First-principles data

| Crystal | Space group | Case | Method | Result | experiment |
|---|---|---|---|---|---|
| Hf5ZrAuSn | Pmm2 | - | PET-OMat-S (machine-learned potential) | polycrystalline transverse sound velocity 2.267 km/s; θD^el 271.4 K | - |
| K3Sb | P63/mmc | - | DFT-PBEsol | cell volume per atom 42 Å^3/atom | volume 42.02 Å³/atom (diffraction) |
| ordered Mg0.6Zn0.4O | R-3m | - | DFT-HSE06 | unit cell dimension a 2.995 Å; c 36.57 Å; volumetric mass density 4.974 g/cm^3; average nearest-neighbor distance 2.107 Å | - |
| NiO2F2 | P-1 | -1.2% axial strain in the [010] direction | DFT-HSE06 | computed direct gap Eg,dir 2.229 eV | - |